Calculated properties

According to r2SCAN+rVV10, AgLuS2 [I41/amd] has a total magnetic moment per atom of 0.00 μB per atom. According to r2SCAN, Ba2NiReO6 [Fm-3m] (species: O2) has a ΔE for O2 release of 5.47 eV per molecule and a first-stage gravimetric O2 release capacity of 4.3 %. At the r2SCANh level, Sr20Au7InO32 [I-42m] shows a formation enthalpy of -2.21 eV atom⁻¹. At the RPBE level, the (110) facet of NiPdSi2 [Pmc21] (slab: large) shows a H2O adsorption energy (RPBE) of -0.13 eV, a NH3 adsorption energy (RPBE) of -0.63 eV and a H2O adsorption energy minus NH3 adsorption energy using the RPBE functional of 0.501 eV. According to HSEsol, CdP16Sr16Zn7 [P1] has a total magnetic moment per atom of 0.00 μB per atom. According to r2SCAN, Bi4CaTi3 [P-3m1] (remark: the magnetic order is undecided) has a highest magnetic moment on any atom of 0.90 μB, a net magnetization of 0.15 T, a magnitude of the spin polarisation P at the Fermi energy of 16 % and an energy by which FM order is favored over the best competing order of 0.0 meV per magnetic atom. At the band alignment in G0W0 (on r2SCAN's bands) level, the (10-110) facet of Ca4O5Sr [R-3m] shows an ionisation potential of the most stable crystal face from one-shot GW of 5.63 eV and an EA (G0W0) of -0.44 eV. At the r2SCAN level, AlCGd3 [Pm-3m] shows a K0 of 75 GPa. At the r2SCAN level, the (112) facet of Be2CuRh [P4/mmm] shows an electron work function of 4.53 eV. According to a search for hops corrected in HSE06 (with a learned potential, which alone relaxed some or all structures), wurtz-stannite CdGeLi2O4 has a copper interstitial migration energy along the most favorable pathway (HSE06) of 0.568 eV. According to r2SCAN+rVV10, beta-Mg3As2 [P-3m1] has a hydrogenic donor ionization energy ED of 11.3 meV, an orbit radius of a donor electron in the hydrogenic model of 30.1 angstrom and a static permittivity εs in the screened Coulomb potential of a point charge of 21.1. At the r2SCAN level, Ge32Se31S [Pm-3m] shows a total magnetic moment per atom of 0.00 μB per atom. According to r2SCAN+rVV10, As4Hf3Ni4 [Pm] has a modulus of rigidity of 73 GPa and a Young's modulus (Y) of 189 GPa. According to r2SCAN+rVV10, the (011) surface of HfTi2N2 [Immm] has a surface energy of 2.59 J m⁻². At the r2SCAN level, N5Sc8 [R-3m] shows a total magnetic moment per atom of 0.00 μB per atom. At the the study of adsorption in BEEF-vdW (on RPBE's structures) level, the (001) surface of Nb5Si3 [I4/mcm] shows a Bayesian error estimate σ for the adsorption energy of hydrogen (BEEF-vdW) of 0.07 eV, a standard deviation σ_BEEF of the binding energy of adsorbed OH of 0.25 eV and a Bayesian error estimate (BEEF-vdW) for the difference in hydrogen and OH adsorption energies of 0.21 eV. At the r2SCAN+U level, LiMo2O4 [Imma] shows a theoretical smallest valence-to-conduction band separation at the same k-point of 1.53 eV and a theoretical band gap in the presence of spin-orbit coupling of 1.45 eV. According to r2SCAN, NiAs-type AuSn has a formation enthalpy of -0.13 eV atom⁻¹. Experiment gives it a formation enthalpy of -30.5 kJ/mol (at 273 K, by metal solution calorimetry). According to r2SCAN, Bi2Hf3Sb [Cmcm] has a total magnetic moment per atom of 0.00 μB per atom. According to r2SCAN, BCaH5 [Pmn21] has a mean atomic volume of 8.7 A^3/atom. At the r2SCAN+rVV10 level, CdAl4P4Se [R3m] shows a theoretical electronic band gap of 1.81 eV. According to a calculation of effective masses (r2SCAN on HSE06+D3's structure, without spin-orbit coupling), wurtzite-stannite Cu2CdGeS4 [Pmn21] has an electron DOS mass of 0.18 mₑ, a DOS effective mass md* for holes of 1.16 mₑ, an avg. mh* of 0.98 mₑ, a minimum CB to CB+1 separation ΔE_min around the CBM of 0.59 eV, an electron effective mass in the lightest direction of 0.17 mₑ and an electron effective mass in the heaviest direction of 0.20 mₑ. At the r2SCAN level, AlFeNb6 [Pm-3] shows a K0 of 170 GPa. At the PBEsol level, the (100) surface of Ti6ZnSb [Pm-3] shows a surface energy of 1.88 J m⁻². According to r2SCAN, CaPbSr [Pnma] has a mass density of 5.19 g/cm³, an E_compound − E_competing phases of -33 meV/atom and a cohesive energy per atom of 2.99 eV atom⁻¹. At the derived from HSE06, and from the study of doping limits (r2SCAN, against HSE06's band edges) level, AlCaO4Pr [I4mm] shows a Fermi energy range ΔEF between the two doping limits of 3.17 eV. According to r2SCAN+rVV10, the (01-13) facet of manganese iodide [P-3m1] has a surface energy of 0.20 J m⁻². At the r2SCAN level, phosphorus at an interstitial site (P_i) in NiPt3Si4 [P21/m] (remark: with the framework broken) shows an E_bind (single P interstitial) of -2.67 eV. According to r2SCAN, hcp lanthanum (spin polarisation off) has a mass density of 6.07 g/cm³, a cohesive energy per atom of 3.90 eV atom⁻¹ and a N(EF) of 1.759 per eV per atom. In experiments on La (hexagonal, P63/mmc), the density is 6.15 g/cm³ and the cohesive energy is 4.47 eV per atom. At the r2SCAN level, the (01-11) surface of Ba3Sc2WO9 [P-3m1] (on: cation) shows a cation-site NH3 adsorption energy of -1.04 eV. At the r2SCAN level, Si4Y5 [Pnma] shows an elongation of the equilibrium morphology of 1.06, a flatness of the equilibrium crystal habit of 1.06, a Wulff area ratio A_{hkl}/A_total for the dominant form of 26 %, an average surface energy γ_avg of the Wulff particle of 1.19 J m⁻², an E_f of a 5 nm nanoparticle of -0.619 eV atom⁻¹ and an equilibrium morphology sphericity of 0.96. At the r2SCAN level, CrO32Y15 [Cm] (remark: the magnetic order is undecided) shows a total magnetic moment per atom of 0.06 μB per atom.